Simulation summary

[PBEsol] Bi2TeS3 in P1 (remark: doubtful): lattice parameter b = 7.180 Å
[PBEsol] CaTl₂I₄ in C2/m, No. 12, uniaxial strain ε = -2.4% along [010]: lattice parameter b = 4.477 Å, density = 5.625 g/cm³, mean nearest-neighbour distance = 3.166 Å, shortest bond length from I to its first coordination sphere = 3.089 Å
[HSE06+D3] SO₂ in Aea2, No. 41 (remark: doubtful: two programs disagree under rVV10): lattice parameter b = 5.953 Å, lattice parameter c = 6.277 Å [measured: a = 6.07, b = 5.94, c = 6.14 Å (143 K, diffraction, on the paper's own axes)]
[r2SCAN+D3(BJ)] Ge₂STe₃ in Cm, No. 8, ε_biax = +0.8% in the (001) plane: lattice parameter b = 6.443 Å
[r2SCAN] Sb₂O₃ in Pccn, No. 56 (remark: doubtful: two programs disagree under PBEsol): lattice parameter b = 12.52 Å [measured: a = 4.911, b = 12.464, c = 5.412 Å (diffraction, on the paper's own axes)]
[r2SCAN] TlPF₄ in C2, No. 5: lattice parameter b = 4.807 Å, lattice parameter c = 6.049 Å, density = 4.749 g/cm³, mean nearest-neighbour distance = 1.886 Å, average distance between P and its 4 nearest neighbours = 1.702 Å
[rVV10] Au2N2C2SO in Pm (remark: doubtful): lattice parameter b = 6.556 Å, lattice parameter c = 6.446 Å
[r2SCAN] Ba₄SrN₂S₂ in C2/m, No. 12 (remark: doubtful: two programs disagree under PBEsol): lattice parameter b = 5.061 Å
[r2SCAN] Mg₂CdO₃ in Immm, No. 71 (remark: doubtful): lattice parameter b = 4.069 Å, lattice parameter c = 11.95 Å, average distance from the Mg site to its first coordination shell = 1.922 Å
[rev-vdW-DF2] N in C2/c, No. 15, uniaxial strain ε = -1% along [001] (remark: doubtful): lattice parameter b = 4.111 Å
[HSE06] BaSrGa4S4Se4 in C222, at 4 GPa: lattice parameter b = 10.59 Å, lattice parameter c = 10.58 Å, density = 4.634 g/cm³
[r2SCAN+rVV10] GeO in Imm2, No. 44 (remark: doubtful): lattice parameter b = 12.97 Å
[r2SCAN] HfAg in Pmma, No. 51 (remark: doubtful): lattice parameter b = 2.995 Å
[r2SCAN] NbSi2 in Cmcm (remark: doubtful: two programs disagree under PBEsol): lattice parameter b = 14.26 Å
[PBEsol] La₆Tl₃In in Pmm2, No. 25 (remark: doubtful): lattice parameter b = 8.125 Å
[r2SCAN] NbCo5 in Cmmm (remark: doubtful: two programs disagree under PBEsol): lattice parameter b = 11.03 Å